Q: What does PBE give for a (110) slab of L21 Ni2MnIn (slab thickness = 6.4 Å)?
A: The net magnetization is 1.08 μB/atom.

Q: What does r²SCAN+rVV10 give for O3-type NaCrS2 in R-3m?
A: The net magnetization is 0.75 μB/atom.

Measurements on FeNi (alloy, Fm-3m) find a saturation moment per atom of 1.64 μB (magnetic induction).
Task: estimate the LDA result for FeNi in Pm-3m.
Answer: net magnetization 1.64 μB/atom

Q: What does PBE give for a (100) slab of CoCu in C2/m (slab thickness = 12.3 Å)?
A: The net magnetization is 0.83 μB/atom.

Task: estimate the LDA result for a (110) slab of Heusler MnNi2Sb in Fm-3m (slab thickness = 8.3 Å).
Answer: net magnetization 0.95 μB/atom

Q: What does PW91 give for a (001) slab of B20 MnSi in P213 (slab thickness = 6.8 Å)?
A: The net magnetization is 0.87 μB/atom.

Task: estimate the PBEsol result for a (110) slab of FeCo3 in Pmmm (slab thickness = 6.0 Å).
Answer: net magnetization 1.89 μB/atom

Task: estimate the revPBE result for a (10-10) film of Ni (about 9 Å thick, with Pt for the outermost Ni).
Answer: net magnetization 0.59 μB/atom

Q: What does PBEsol give for a (001) slab of Pd2Ni3 in Immm (slab thickness = 6.6 Å)?
A: The net magnetization is 0.59 μB/atom.

Q: What does WC give for GdCoNi4 in Cmmm?
A: The net magnetization is 1.60 μB/atom.

Task: estimate the PBE+D3(BJ) result for a two-dimensional crystal of AlVTe4 in P2/m (1L) (remark: doubtful).
Answer: net magnetization 0.26 μB/atom

Task: estimate the PBE result for a (110) slab of D03 Fe3Ga (slab thickness = 4.0 Å).
Answer: net magnetization 1.94 μB/atom

Q: What does LDA give for a (11-20) slab of FePd in R-3m (slab thickness = 9.5 Å)?
A: The net magnetization is 1.63 μB/atom.

Q: What does optB88-vdW give for MnBi2Te4 in R-3m?
A: The net magnetization is 0.71 μB/atom.

Q: What does PBE+D3(BJ) give for alpha-TiCl3?
A: The net magnetization is 0.25 μB/atom.

Q: What does r2SCAN give for BaSrRuSnO6 in I-4?
A: The net magnetization is 0.20 μB/atom.